With GW (G₀W₀@r²SCAN), we obtain for PdSeO3 in C2/m a theoretical band-gap energy of 2.18 eV. In the lab, PdSeO3 (P21/m) shows an optical gap of 2.71 eV (nanostructure, 2 layers, UV-vis absorption).
Calculations on Ba2CaCu3O6 in P4/mmm with hybrid DFT (HSE06) yield a theoretical band-gap energy of 0.00 eV.
With hybrid DFT (HSE06), we obtain for tetragonal FrK₂CoO₂ in I4/mmm, #139 a theoretical band-gap energy of 2.49 eV.
With DFT (r2SCAN), we obtain for CaLaPtCu in F-43m a theoretical band-gap energy of 0.00 eV.